Calculated properties

Fe2C (Pnnm), +1.5% biaxial strain in the (100) plane by DFT-LDA → magnetization M 1.10 μ_B/atom [expt.: unstrained Fe2C (ε): saturation moment per atom 1.15 μB]
PbSe (P63/mmc) by r2SCAN meta-GGA → volume per atom 36.0 Å^3/atom [expt.: PbSe (Fm-3m): volume 28.71 Å³/atom (diffraction)]
In2AlSbAs2 (#156) by DFT (PBEsol) (remark: without LO-TO splitting) → ω_max(Γ) 340 1/cm
MoZrCrN3 (#156) by DFT (PBE) (remark: not the ground state) → enthalpy of formation -0.70 eV/atom
Cs2SnCl6 (#139) by MACE-MPA-0 (machine-learned potential) → volume per atom 34.6 Å^3/atom [expt.: Cs2SnCl6 (Fm-3m): volume 30.77 Å³/atom (diffraction)]
LiCa2Al (#225) by r2SCAN meta-GGA → volume per atom 27.7 Å^3/atom
Na2CoRuO4 (C2/m), +2.4% biaxial strain in the (100) plane by PET-OMat-S (machine-learned potential) → volume per atom 11.4 Å^3/atom
Ga2AlN3 (#156), +4.5% (0001) biaxial strain by MACE-MPA-0+D3(BJ) (machine-learned potential) (remark: without LO-TO splitting) → ω_max(Γ) 722 1/cm
Hf3TiO8 (#115) by r2SCAN meta-GGA → theoretical band gap E_g 2.66 eV
GeSi3 (Imm2), +0.5% biaxial strain in the (010) plane by PBE0@PBE → theoretical direct gap E_g,dir 1.793 eV
GaAlN2 (#123) by GW (G0W0 from PBE) → theoretical direct gap E_g,dir 3.153 eV
1T-PdTe2 by TPSS → volume per atom 25.0 Å^3/atom [expt.: volume 23.90 Å³/atom (113 K, diffraction)]
Ga4As3Sb (#38) by PET-OMat-S (machine-learned potential) → θ_D from the mean sound velocity 290.7 K
SrNb2O6 (P4/mmm) by MACE-MPA-0 (machine-learned potential) (remark: without LO-TO splitting) → ω_max(Γ) 854 1/cm
SnSiO4 (Cmmm), +2.4% biaxial strain in the (001) plane by DFT (PBE) → elastic strain energy 12.46 meV atom⁻¹, average in-plane normal stress (+ tensile, − compressive) 8.079 GPa
3C-SiC (F-43m), +1.2% uniaxial strain along [110] by MACE-MPA-0 (machine-learned potential) → volume per atom 10.6 Å^3/atom [expt.: unstrained SiC (F-43m): volume 10.35 Å³/atom (diffraction)]